Calculated properties

MgInSnSb in P4mm, tetragonal (in the MgInSnBi lattice) was studied in WC, where its computed band gap equals 0.00 eV. C$_4$S$_6$ in P2$_1$/c, monoclinic (at a pressure of 3 GPa) was studied in rVV10, where its computed band gap equals 1.10 eV. V$_4$MnMo$_3$ in P4/mmm, tetragonal (P4/mmm ordered phase, 33% dissimilar pairs) was studied in optB88-vdW, where its computed band gap equals 0.00 eV. Within rSCAN, PdPt2Si4 in R-3m (-2.4% biaxial strain in the (0001) plane) is found to have a computed band gap of 0.00 eV. MgHg$_2$S$_3$ in Cm, monoclinic was studied in DFT-HSE06, where its computed band gap equals 1.38 eV. Within r2SCAN-L, MoRuCo in P6$_3$/mmc, hexagonal (in the TaRuCo lattice) is found to have a computed band gap of 0.00 eV. 2H-BaNiO3 in P63/mmc (+2% biaxial strain in the (0001) plane, other dimensions held) was studied in DFT-HSE06, where its computed band gap equals 3.21 eV. Within HISS, C$_{14}$H$_{24}$Si$_2$ in C2/m, monoclinic (at a pressure of 0.5 GPa) is found to have a computed band gap of 6.02 eV. Within DFT-HSE06, LaGaAsBi in C222$_1$, orthorhombic (at a pressure of 2 GPa) is found to have a computed band gap of 0.00 eV. CsPbInCl6 in P312 (+1.5% biaxial strain in the (0001) plane) was studied in mTASK, where its computed band gap equals 5.10 eV. Within DSH, KSeO4 in P-1 (+0.75% uniaxial strain along [100]) (remark: doubtful: the step to a band edge, which was taken from another method's bands, may not hold here) is found to have a computed band gap of 9.01 eV. Ca2CrP3 in P-1 (-3% biaxial strain in the (001) plane) was studied in r2SCAN+rVV10, where its computed band gap equals 0.00 eV. ZrPdAuIn in F$\bar{4}$3m, cubic was studied in r2SCAN-L, where its computed band gap equals 0.00 eV. Within AM05, UCo$_5$Si$_3$ in P4/mmm, tetragonal (biaxial ε$_∥$ = +0.75%, (001) plane) is found to have a computed band gap of 0.00 eV. bcc Ar in Im-3m was studied in HSE06+D3, where its computed band gap equals 10.16 eV. Experimentally, Ar (solid, Fm-3m) has a band gap of 14.16 eV. Within vdW-DF3-opt1, SrNb$_2$O$_6$ (strontium metaniobate) in P$\bar{3}$1m, trigonal (biaxial ε$_∥$ = -1.6%, (0001) plane) is found to have a computed band gap of 3.87 eV. In the lab, unstrained SrNb2O6 (P21/c) shows a band gap of 4.18 eV (powder, UV-vis diffuse reflectance absorption edge). Within sX-LDA, Zr$_3$TiSe$_8$ in Cmmm, orthorhombic (under uniaxial strain of -1.5% in the [010] direction) is found to have a computed band gap of 0.16 eV. Within DFT-HSE06, CaAuHg$_3$ in I4mm, tetragonal is found to have a computed band gap of 0.00 eV. HgSbAs in P3m1, trigonal was studied in HSE06+D3(BJ), where its computed band gap equals 0.00 eV. Within WC, FeCo2Ni9 in P4/mmm (at 4 GPa) is found to have a computed band gap of 0.00 eV. Within HLE17, C$_{10}$H$_{14}$O$_4$Pt in P$\bar{1}$, triclinic is found to have a computed band gap of 2.69 eV. Cs$_2$Cu$_2$Cd$_2$Se$_3$S in Cm, monoclinic was studied in DFT-HSE06, where its computed band gap equals 2.80 eV. Within DFT-r2SCAN, GdNi$_2$Ge$_2$ in I4/mmm, tetragonal is found to have a computed band gap of 0.00 eV. CdHgZn$_2$S$_4$ in Ama2, orthorhombic was studied in rSCAN, where its computed band gap equals 1.25 eV.